DFT results

L12 PdAu3 (111) surface (Pm-3m), 7.0 Å thick film by EAM (force field) => surface energy 1.05 J/m2
BaAg2GeSe4 (I222) by DFT-PBEsol => volume 25.9 Å³/atom [observed: volume 26.44 Å³/atom (diffraction)]
LaPd2In (P63/mmc), La-site Lu, 1 in every 8 substituted by DFT-PBE => density of states within about 0.4 eV of the Fermi level 0.522 states/eV per atom
Mg2ZnO3 (C2/m), (010) surface, 9.1 Å film by SevenNet-l3i5 (machine-learned potential) => surface energy 1.72 J/m2
Hf3SSe5 (P3m1), neutral vacant Se site (site 3 of 5), vs. pure elements, 63 atoms/cell by r2SCAN+rVV10 (remark: doubtful: it includes the strain energy of another functional's geometry) => formation energy 3.88 eV
Ca3Au (Pnma), (010) surface, 4.9 Å film by DFT-PBEsol => work function 2.56 eV
Ca4SiBr4 (P-43m) by DFT-PBE => volume 36.1 Å³/atom
In3P2As (100) surface (I-4m2), 4.3 Å thick film by PBE+D3(BJ) => electron affinity 3.61 eV